Simulation summary

| formula | space group | functional | remark | result | experiment |
|---|---|---|---|---|---|
| triclinic Co4Rh2Ni5 | P1, #1 | PBEsol | - | density 9.990 g/cm³; average nearest-neighbour interatomic distance 2.451 angstrom; length of lattice vector a 4.336 angstrom; b 5.594 angstrom; lattice parameter c 5.611 angstrom; average nearest-neighbor distance around Rh (CN = 12) 2.523 angstrom | - |
| Ta3Fe3Co5Sn | Cm | PBEsol | - | density 12.40 g/cm³; average nearest-neighbour interatomic distance 2.467 angstrom; length of lattice vector a 8.124 angstrom; b 4.789 angstrom; lattice parameter c 8.237 angstrom; ∠(a, c) of the conventional cell 110.1 deg | - |
| trigonal Cd6Zn6S9Te2Se | P31m, #157 | r²SCAN | - | density 4.835 g/cm³; average nearest-neighbour interatomic distance 2.420 angstrom; length of lattice vector a 7.071 angstrom; lattice parameter c 13.40 angstrom; average nearest-neighbor distance around Se (CN = 4) 2.494 angstrom; average nearest-neighbor distance around Te (CN = 4) 2.648 angstrom | - |
| triclinic As5P3 | P1, #1 | r²SCAN+D3(BJ) | - | density 4.424 g/cm³; average nearest-neighbour interatomic distance 2.363 angstrom; length of lattice vector a 5.740 angstrom; b 5.763 angstrom; lattice parameter c 5.763 angstrom; average nearest-neighbor distance around P (CN = 3) 2.357 angstrom | - |
| monoclinic SnSiO4 | Pc, #7 | r²SCAN | - | density 3.326 g/cm³; average nearest-neighbour interatomic distance 1.727 angstrom; length of lattice vector a 5.338 angstrom; b 7.632 angstrom; lattice parameter c 5.167 angstrom; ∠(a, c) of the conventional cell 90.66 deg | - |
| tetragonal Cu3SbTe4 | I-42m, #121 | PBEsol | - | density 6.275 g/cm³; average nearest-neighbour interatomic distance 2.573 angstrom; length of lattice vector a 6.031 angstrom; lattice parameter c 11.97 angstrom; average nearest-neighbor distance around Te (CN = 4) 2.613 angstrom | - |
| tetragonal Hf8Ni3Ge | P422, #89 | r²SCAN | - | density 12.81 g/cm³; average nearest-neighbour interatomic distance 2.671 angstrom; length of lattice vector a 6.456 angstrom; lattice parameter c 5.212 angstrom; average nearest-neighbor distance around Ge (CN = 10) 2.760 angstrom; average nearest-neighbor distance around Ni (CN = 10) 2.709 angstrom | - |
| BaPbHfZrO6 | F-43m | HSE06 | - | density 8.178 g/cm³; average nearest-neighbour interatomic distance 2.251 angstrom; average nearest-neighbor distance around Hf (CN = 6) 2.077 angstrom; average nearest-neighbor distance around Zr (CN = 6) 2.085 angstrom | - |
| tetragonal Ni2Pd3AuZn6 | I4mm, #107 | r²SCAN | - | density 10.57 g/cm³; average nearest-neighbour interatomic distance 2.570 angstrom; length of lattice vector a 3.981 angstrom; lattice parameter c 20.33 angstrom; average nearest-neighbor distance around Au (CN = 13) 2.799 angstrom; average nearest-neighbor distance around Pd (CN = 13) 2.759 angstrom | - |
| monoclinic LaSbO4 (lanthanum orthoantimonate) | C2/c, #15 | HSE06 | - | density 6.470 g/cm³; average nearest-neighbour interatomic distance 2.022 angstrom; length of lattice vector a 7.181 angstrom; b 11.34 angstrom; lattice parameter c 5.093 angstrom; ∠(a, c) of the conventional cell 126.5 deg | - |
| orthorhombic Hg4SSe3 | Amm2, #38 | r²SCAN | - | density 7.726 g/cm³; average nearest-neighbour interatomic distance 2.626 angstrom; length of lattice vector a 4.331 angstrom; b 8.675 angstrom; lattice parameter c 12.26 angstrom; average nearest-neighbor distance around Hg (CN = 4) 2.655 angstrom | - |
| Pt12SnPb3 | Im-3m | r²SCAN | - | density 18.81 g/cm³; average nearest-neighbour interatomic distance 2.861 angstrom; length of lattice vector a 8.163 angstrom; average nearest-neighbor distance around Sn (CN = 12) 2.855 angstrom; average nearest-neighbor distance around Pb (CN = 12) 2.897 angstrom | - |
| monoclinic Fe3Co6NiPd5 | Cm, #8 | PBEsol | - | density 10.07 g/cm³; average nearest-neighbour interatomic distance 2.470 angstrom; length of lattice vector a 4.510 angstrom; b 7.803 angstrom; lattice parameter c 10.55 angstrom; ∠(a, c) of the conventional cell 99.05 deg | - |
| monoclinic MnPt2Pd6 | C2/m, #12 | r²SCAN | not the ground state | density 13.38 g/cm³; average nearest-neighbour interatomic distance 2.733 angstrom; length of lattice vector a 11.67 angstrom; b 3.908 angstrom; lattice parameter c 6.207 angstrom; ∠(a, c) of the conventional cell 108.1 deg | - |
| tetragonal KYTe4 | P4/nbm, #125 | HSE06 | - | density 5.143 g/cm³; average nearest-neighbour interatomic distance 3.001 angstrom; length of lattice vector a 6.835 angstrom; lattice parameter c 8.824 angstrom; average nearest-neighbor distance around Y (CN = 8) 3.197 angstrom | - |
| monoclinic Ti6P2O | C2/m, #12 | r²SCAN | - | density 4.889 g/cm³; average nearest-neighbour interatomic distance 2.270 angstrom; length of lattice vector a 9.835 angstrom; b 3.280 angstrom; lattice parameter c 7.689 angstrom; ∠(a, c) of the conventional cell 91.21 deg | - |
| CsRb2Ag3As2 | R-3m | HSE06 | - | density 5.058 g/cm³; average nearest-neighbour interatomic distance 2.981 angstrom; length of lattice vector a 6.335 angstrom; lattice parameter c 22.02 angstrom; average nearest-neighbor distance around Cs (CN = 14) 4.065 angstrom; average nearest-neighbor distance around Rb (CN = 14) 3.798 angstrom | - |
| orthorhombic Ti8Al5Ga | Immm, #71 | r²SCAN | - | density 4.343 g/cm³; average nearest-neighbour interatomic distance 2.565 angstrom; length of lattice vector a 5.137 angstrom; b 8.874 angstrom; lattice parameter c 9.855 angstrom; average nearest-neighbor distance around Al (CN = 12) 2.777 angstrom | - |
| orthorhombic Mo3W5Cr | Imm2, #44 | r²SCAN | - | density 15.13 g/cm³; average nearest-neighbour interatomic distance 2.688 angstrom; length of lattice vector a 3.137 angstrom; b 9.386 angstrom; lattice parameter c 9.387 angstrom; average nearest-neighbor distance around Mo (CN = 8) 2.717 angstrom | - |
| tetragonal Pd3RhNi4As2P2 | I4mm, #107 | PBEsol | - | density 9.313 g/cm³; average nearest-neighbour interatomic distance 2.294 angstrom; length of lattice vector a 5.064 angstrom; lattice parameter c 12.08 angstrom; mean nearest-neighbour distance of Rh 2.249 angstrom; mean nearest-neighbour distance of Pd 2.366 angstrom | - |
| triclinic CuAgAl2STe3 | P1, #1 | r²SCAN | - | density 5.039 g/cm³; average nearest-neighbour interatomic distance 2.448 angstrom; length of lattice vector a 5.991 angstrom; b 6.032 angstrom; lattice parameter c 7.156 angstrom; average nearest-neighbor distance around Cu (CN = 4) 2.543 angstrom | - |
| monoclinic Cu2HgGeTe3S | Cm, #8 | r²SCAN | - | density 6.432 g/cm³; average nearest-neighbour interatomic distance 2.450 angstrom; length of lattice vector a 8.505 angstrom; b 8.539 angstrom; lattice parameter c 7.136 angstrom; ∠(a, c) of the conventional cell 125.7 deg | - |
| triclinic NiPdF10 | P-1, #2 | rev-vdW-DF2 | - | density 4.032 g/cm³; average nearest-neighbour interatomic distance 1.836 angstrom; length of lattice vector a 4.871 angstrom; b 5.022 angstrom; lattice parameter c 7.060 angstrom; average nearest-neighbor distance around Pd (CN = 6) 1.897 angstrom | - |
| Sr2Pb4I5Br7 | Pm | rVV10 | - | density 5.212 g/cm³; average nearest-neighbour interatomic distance 3.135 angstrom; length of lattice vector a 7.931 angstrom; b 4.580 angstrom; lattice parameter c 19.45 angstrom; ∠(a, c) of the conventional cell 97.72 deg | - |
| C54 TiGe2 | Fddd | r²SCAN | - | density 6.756 g/cm³; average nearest-neighbour interatomic distance 2.619 angstrom; length of lattice vector a 5.036 angstrom; b 8.622 angstrom; lattice parameter c 8.745 angstrom; average nearest-neighbor distance around Ge (CN = 10) 2.785 angstrom | density 6.69 g/cm³ (TiSi2 type, X-ray), a = 8.611, b = 5.031, c = 8.789 Å (powder XRD, on the paper's own axes) |
| tetragonal NiRu8 | I4/mmm, #139 | r²SCAN | - | density 12.03 g/cm³; average nearest-neighbour interatomic distance 2.651 angstrom; length of lattice vector a 7.984 angstrom; lattice parameter c 3.756 angstrom; average nearest-neighbor distance around Ru (CN = 12) 2.660 angstrom | - |
| monoclinic Ba2Sc2CuAgSe6 | Pm, #6 | HSE06 | - | density 5.457 g/cm³; average nearest-neighbour interatomic distance 2.721 angstrom; length of lattice vector a 8.437 angstrom; b 4.094 angstrom; lattice parameter c 9.303 angstrom; ∠(a, c) of the conventional cell 107.0 deg | - |
| monoclinic Li2PdZnO4 | P2/m, #10 | PBEsol | - | density 5.570 g/cm³; average nearest-neighbour interatomic distance 2.052 angstrom; length of lattice vector a 5.081 angstrom; b 2.985 angstrom; lattice parameter c 5.224 angstrom; ∠(a, c) of the conventional cell 110.0 deg | - |
| cubic Ca6Si2NF | Fm-3m, #225 | HSE06 | - | density 2.507 g/cm³; average nearest-neighbour interatomic distance 2.543 angstrom; length of lattice vector a 9.559 angstrom; average nearest-neighbor distance around Si (CN = 12) 3.380 angstrom | - |
| monoclinic Cu2C2N2SeS | Pm, #6 | HSE06 | - | density 3.140 g/cm³; average nearest-neighbour interatomic distance 1.496 angstrom; mean nearest-neighbour distance of S 1.666 angstrom; mean nearest-neighbour distance of Se 1.818 angstrom | - |
| monoclinic Sb5As3Se12 | Pm, #6 | HSE06+D3 | - | density 5.533 g/cm³; average nearest-neighbour interatomic distance 2.534 angstrom; length of lattice vector a 11.39 angstrom; b 3.857 angstrom; lattice parameter c 12.16 angstrom; ∠(a, c) of the conventional cell 90.42 deg | - |
| monoclinic BaSrBi2O6 | Cm, #8 | HSE06 | - | density 7.673 g/cm³; average nearest-neighbour interatomic distance 2.222 angstrom; length of lattice vector a 10.47 angstrom; b 6.097 angstrom; lattice parameter c 6.116 angstrom; ∠(a, c) of the conventional cell 125.0 deg | - |